{"formula": "Sr2Au2Sb", "sg": "P4/mbm", "xc": "r2SCAN", "ΔHf [eV per atom]": -0.84}
{"formula": "intermetallic RhAu7", "sg": "Fm-3m, no. 225", "case": "Ga replacing Au (next to 12 Au), 1/28 substitution", "xc": "r²SCAN+D3(BJ)-ATM+SOC", "electronic density of states near the Fermi level (within about 0.4 eV) [states/eV per atom]": 0.530}
{"formula": "palladium bismuth phosphide Pd4BiP", "sg": "Cm, no. 8", "xc": "AM05", "electronic density of states near the Fermi level (within about 0.4 eV) [states/eV per atom]": 0.384}
{"formula": "AsP", "case": "Pb replacing As in a sheet, 1/16 substitution", "xc": "PBEsol", "energy of substitution [eV]": 1.10}
{"formula": "intermetallic Ti6PtIn", "sg": "Pm-3, no. 200", "case": "neutral In on the Ti site, 32-atom supercell, referenced to the pure elements", "xc": "HSE06", "remark": "doubtful: it includes the strain energy of another functional's geometry", "ΔEf [eV]": 0.51}
{"formula": "Mn (manganese metal)", "sg": "P6/mmm, no. 191", "experiment": "Mn (I-43m): volume = 12.21 Å³/atom (298 K, diffraction)", "xc": "HSE06", "cell volume per atom [Å3/atom]": 10.2}
{"formula": "intermetallic ZrMnGa5", "sg": "P4/mmm, no. 123", "case": "Ta replacing Zr, 1/4 substitution", "xc": "r2SCAN", "remark": "doubtful", "energy of substitution [eV]": 2.01}
{"formula": "MgCdSSe", "sg": "Cm, no. 8", "case": "(010) facet, film 4.2 angstroms in thickness", "xc": "HSE06", "electron affinity χ [eV]": 3.21}
{"formula": "zirconium copper aluminum silicide Zr3CuAl3Si2", "sg": "P-62m, no. 189", "case": "(10-10) facet, film 17.4 angstroms in thickness", "xc": "TASK", "work function Φ [eV]": 3.22}
{"formula": "Sr6SnGeO2", "sg": "Imm2, no. 44", "xc": "HSE06", "ΔHf [eV per atom]": -1.53}
{"formula": "titanium rhodium silicide Ti2RhSi2", "sg": "P4/mbm, no. 127", "xc": "PBEsol", "c33 [GPa]": 263.3, "c44 [GPa]": 130.3, "Voigt-Reuss-Hill Poisson ratio ν_VRH": 0.234, "polycrystalline P-wave velocity [km/s]": 7.599, "transverse elastic wave velocity in the polycrystal [km/s]": 4.480, "Debye temperature derived from elastic moduli [K]": 608.7}
{"formula": "vanadium niobium oxide VNbO4", "sg": "Pbcn, no. 60", "xc": "PBEsol+DMFT", "long-time d-shell moment in the paramagnet (maximum over sites) [μ_B]": 1.851, "maximum equal-time d-shell moment [μ_B]": 2.127}